magnesium aluminum oxide (MgAl10O16) in R3m by DFT (PBEsol) -> cell volume per atom 9.4 Å3/atom
SrNiS3 in P63/mmc by PET-MAD-S 1.6 (machine-learned potential) -> cell volume per atom 19.9 Å3/atom
ZnSiP2 in Pna21 by hybrid DFT (HSE06) -> cell volume per atom 19.1 Å3/atom
B2CO in I-42d by DFT (r2SCAN) -> cell volume per atom 6.4 Å3/atom
C8H7Cl4N2O2 in P21/m by r2SCAN+rVV10 -> cell volume per atom 11.5 Å3/atom [lab value: volume 11.99 Å³/atom (100 K, diffraction)]
scandium iron vanadium oxide (Sc2FeVO6) in R3, (0001)-plane biaxial strain: -1.6% by hybrid DFT (HSE06) -> cell volume per atom 10.7 Å3/atom
intermetallic Pd3Cu2In2 in R-3m, (0001)-plane biaxial strain: +1% by DFT (PBEsol) -> cell volume per atom 15.7 Å3/atom
NOBrF4 in I4cm, at 1 GPa by r2SCAN+D3(BJ) -> cell volume per atom 13.8 Å3/atom
NbMoAl6 in P4/mmm, -1.5% uniaxial strain along [001] by DFT (PBEsol) -> cell volume per atom 15.1 Å3/atom
cesium lithium chloride (CsLi2Cl3) in P-4m2 by DFT (PBEsol) -> cell volume per atom 24.6 Å3/atom
intermetallic IrCo4Ni2 in R3m by PET-OMat-S (machine-learned potential) -> cell volume per atom 11.6 Å3/atom
hexagonal FeGe in P6/mmm, -3% uniaxial strain along [0001] by DFT (r2SCAN) -> cell volume per atom 14.4 Å3/atom [lab value: unstrained FeGe (P213): volume 12.89 Å³/atom (diffraction)]
Kr in Im-3m by optB86b-vdW -> cell volume per atom 45.9 Å3/atom
calcium gallium phosphide (Ca5Ga2P4) in Cmce by PET-OMat-S (machine-learned potential) -> cell volume per atom 27.5 Å3/atom
CuSbSeTe in R-3m by rev-vdW-DF2 -> cell volume per atom 25.8 Å3/atom
Pb2Hf7O16 in R-3 by DFT (r2SCAN) -> cell volume per atom 12.5 Å3/atom
C7H10O5 in P21 by HSE06+D3(BJ) -> cell volume per atom 9.0 Å3/atom [lab value: volume 8.64 Å³/atom (293 K, diffraction)]
intermetallic Hf2VPb in P4/mmm by DFT (r2SCAN) -> cell volume per atom 20.1 Å3/atom
kesterite-type Cu2ZnSnS4, under uniaxial strain of -2.4% in the [110] direction by MACE-MPA-0+D3(BJ) (machine-learned potential) -> cell volume per atom 19.4 Å3/atom [lab value: unstrained Cu2ZnSnS4 (I-4): volume 20.02 Å³/atom (293 K, diffraction)]
calcium lead hydride (Ca3PbH2) in Cmcm by HISS -> cell volume per atom 22.4 Å3/atom [lab value: volume 22.45 Å³/atom (296 K, diffraction)]
C12H12S4 in P21/c, at 4 GPa by rVV10 -> cell volume per atom 8.7 Å3/atom [lab value: C12H12S4 (P21/c) at ambient pressure: volume 10.66 Å³/atom (296 K, diffraction)]
Ru6In5Sn in Cmmm by DFT (PBEsol) -> cell volume per atom 16.2 Å3/atom
Sb3Se3O2 in I4/mmm by MACE-MPA-0+D3(BJ) (machine-learned potential) -> cell volume per atom 20.9 Å3/atom
ordered MoSe0.25Te1.75 in P3m1, (0001)-plane biaxial strain: -2.4% by rev-vdW-DF2 -> cell volume per atom 24.1 Å3/atom